Calculated properties

1. GdSi (Pnma): PBE volume 22.4 Å³/atom; vs expt.: volume = 22.12 Å³/atom (diffraction)
2. lacunar spinel GaMo4S8 (F-43m): r2SCAN+rVV10 volume 17.8 Å³/atom; vs expt.: volume = 17.77 Å³/atom (diffraction)
3. antifluorite Li2Se (Fm-3m): optB86b-vdW volume 17.9 Å³/atom; vs expt.: volume = 18.05 Å³/atom (diffraction)
4. In(OH)3 (R-3): LDA volume 8.5 Å³/atom